[r²SCAN] calcium gold silicide (CaAu₂Si₂) in I4/mmm, no. 139: average volume per atom = 18.8 Å³/atom [measured: volume = 18.70 Å³/atom (diffraction)]
[r²SCAN] lanthanum aluminum germanide (La₈Al₂Ge) in C2/m, no. 12: average volume per atom = 31.3 Å³/atom
[PBEsol] intermetallic HfZrCoNi in Amm2, no. 38: average volume per atom = 15.7 Å³/atom
[AM05] Al₂Ga₂NPAs₂ in C2, no. 5: average volume per atom = 18.8 Å³/atom